## LaCl₂Br in R-3m
r2SCAN+D3(BJ) results
ΔE_f: -2.56 eV/atom

## In₃GaN₂SbP in Cm
DFT (LDA) results
ΔE_f: -0.03 eV/atom

## VSnS₃Se in Pm
r2SCAN+D3(BJ) results
ΔE_f: -0.70 eV/atom

## TaV₂Si₆ in C222
DFT-HSE06 results
remark: doubtful: it includes the strain energy of another functional's geometry
ΔE_f: -0.51 eV/atom

## GeSc₄STe₆ in P-3m1
r2SCAN+rVV10+SOC results
ΔE_f: -1.24 eV/atom

## GeBi₄STe₆ in P-3m1
BEEF-vdW results
ΔE_f: -0.24 eV/atom

## As4O2S2TeSe in Cm
HSE06+D3(BJ) results
ΔE_f: -0.39 eV/atom

## CsRbCaCl₄ in I4mm
MS2 results
ΔE_f: -2.31 eV/atom

## CaMgIn₂ in Fm-3m
DFT (LDA) results
ΔE_f: -0.39 eV/atom

## Ba4Zn3CdSn4 in Imm2
SOGGA results
remark: doubtful: it includes the strain energy of another functional's geometry
ΔE_f: -0.52 eV/atom

## Ti2WAl3 in P-3m1
DFT-HSE06 results
remark: doubtful: it includes the strain energy of another functional's geometry
ΔE_f: -0.27 eV/atom

## ordered PtSe₀.₅S₁.₅ in P-3m1
r2SCAN+D3(BJ) results
ΔE_f: -0.50 eV/atom

## ScRh₂NiB in P4/mmm
DFT (LDA) results
ΔE_f: -0.72 eV/atom

## La₂IrCuC in P4/mmm
N12 results
ΔE_f: -0.31 eV/atom

## Co3NiMn4 in Im-3m
DFT-PBEsol results
ΔE_f: 0.04 eV/atom

## BiSI in C2/m
r2SCAN+D3(BJ) results
ΔE_f: -0.64 eV/atom
lab value: BiSI (Pnma): formation enthalpy = -116.3 kJ/mol (powder, 298 K, decomposition pressure measurements)

## WPt₂ in I4/mmm
DFT-HSE06 results
ΔE_f: -0.27 eV/atom

## KTlH₂F₄ in I422
vdW-DF2 results
ΔE_f: -2.19 eV/atom

## Li₂TlSbO₄ in I-42m
DFT-r2SCAN results
ΔE_f: -1.56 eV/atom

## Hg₃Zn₄S₇ in I-4m2
PET-OMAD-S (machine-learned potential) results
ΔE_f: -0.54 eV/atom

## Sn₃Ge₄C₃ in Cm
DFT-HSE06 results
ΔE_f: 0.60 eV/atom

## Ba₂SrO₃ in P-3m1
DFT-r2SCAN results
ΔE_f: -2.86 eV/atom

## AgSF₆ in Fm-3m
PET-MAD-S 1.6 (machine-learned potential) results
ΔE_f: -1.45 eV/atom

## TiCu₂Ga in P6₃/mmc
rev-vdW-DF2 results
ΔE_f: -0.21 eV/atom